PET-OMAD-S+D3(BJ) (machine-learned potential) gives AlO3Sc (space group R32) a volume of 9.9 Å³ per atom. As measured, AlO3Sc (Pnma) has a volume of 9.30 Å³/atom (293 K, diffraction). vdW-DF-C09 predicts that AgCo2Ni (space group Pmm2) (on the lattice of RhCo2Ni) has a net magnetic moment of 0.94 μB per atom. GGA-PBEsol predicts that Ag3Au3Sb2 (space group R3m) has a density of 12.67 g/cm³, a mean distance to the nearest neighbour of 2.883 Å, a lattice constant a of 4.754 Å, a lattice constant c of 23.27 Å and a mean distance from the Sb site to its 8 nearest neighbours of 2.911 Å. WC gives AlCoMoTi (space group Pmmm) (+3% (010) biaxial strain) a density of states within about 0.2 eV of the Fermi level of 1.093 states/eV per atom, a mean Fermi velocity of 3.023 10⁵ m/s, an energy relative to the unstrained cell of 20.85 meV/atom and a mean in-plane stress, positive in tension of 7.849 GPa. PET-OMat-S (machine-learned potential) gives Fe2O6PbSr (space group P4/mmm) a volume of 12.0 Å³ per atom. GGA-PBEsol gives Ba2MoO6Zr (space group Fm-3m) (-3.6% axial strain along [111] at fixed cross-section) a mean distance to the nearest neighbour of 2.157 Å, a shortest distance from Zr to its first shell of neighbours of 2.078 Å and a longest distance from Zr to its first shell of neighbours of 2.078 Å. r2SCAN meta-GGA predicts that Si5CGe4 (space group R3m) (+1% uniaxial strain along [1-100]) has a mean transverse strain of -0.225 %. revPBE predicts that AlPdZn2 (space group F-43m) has a density of states within about 0.2 eV of the Fermi level of 0.209 states/eV per atom and a mean Fermi velocity of 12.62 10⁵ m/s. MACE-MPA-0+D3(BJ) (machine-learned potential) gives LuAlO3 (space group Cm) a volume of 11.7 Å³ per atom. DFT-LDA predicts that ZrVTi2Ge2Si6 (space group C2) (remark: doubtful: the average over energy may be far from the value at the Fermi level itself, and can even change the other way) has a density of states within about 0.4 eV of the Fermi level of 0.321 states/eV per atom. GGA-PBE gives Nb2O5 (space group Cmmm) (under uniaxial strain of +1% in the [001] direction) (remark: doubtful) a mean electron effective mass of 0.38 electron masses. In the lab, unstrained Nb2O5 (phase not stated) shows an electron mass of 3 m_e (density-of-states). PBE+D3(BJ) gives AlB5Sb6 (space group P-6m2) a volume of 21.3 Å³ per atom. PBE+D3(BJ) predicts that MoReS2Te2 (space group P-6m2) has a volume of 20.6 Å³ per atom. MACE-MPA-0 (machine-learned potential) gives Ni5Pd3Si8 (space group Pm) (+3% (010) biaxial strain) an energy relative to the unstrained cell of 10.88 meV/atom and a mean in-plane stress, positive in tension of 4.471 GPa. GGA-PBEsol gives AgH4Li3 (space group R-3m) a mean electron effective mass of 0.14 electron masses. r2SCAN meta-GGA predicts that alpha-Ga has a density of states within about 0.2 eV of the Fermi level of 0.156 states/eV per atom.